Calculated properties

We ran PBEsol+SOC on rhombohedral Cd-Au compound Cd6Au in R-3, no. 148 (constrained to the Cd6Cu lattice) and found that its DOS within ~0.2 eV of E_F is 0.279 states/eV per atom.

We ran r2SCAN meta-GGA on tetragonal Hf3Ge2 (hafnium germanide) in P4/mbm, no. 127 (sheared by +2.25% between the [001] and [110] axes) and found that its DOS within ~0.2 eV of E_F is 0.611 states/eV per atom, its E_strain is 3.233 meV atom⁻¹ and its shear stress component is 2.455 GPa.

We ran MS-B86bl on tetragonal Hf-Ir-In compound HfIrIn5 in P4/mmm, no. 123 and found that its DOS within ~0.2 eV of E_F is 0.440 states/eV per atom.

We ran DFT-LDA on trigonal diiron nitride (Fe2N) in P-3m1, no. 164 and found that its DOS within ~0.2 eV of E_F is 1.142 states/eV per atom, its Fermi velocity averaged over the Fermi surface is 2.359 10⁵ m/s, its spin polarization near the Fermi level is -53.54 % and its largest local spin magnetic moment μ_spin is 1.546 μ_B. Measurements on Fe2N (Pbcn) find an ordered moment of 0.06 μB (for Fe, average moment per Fe).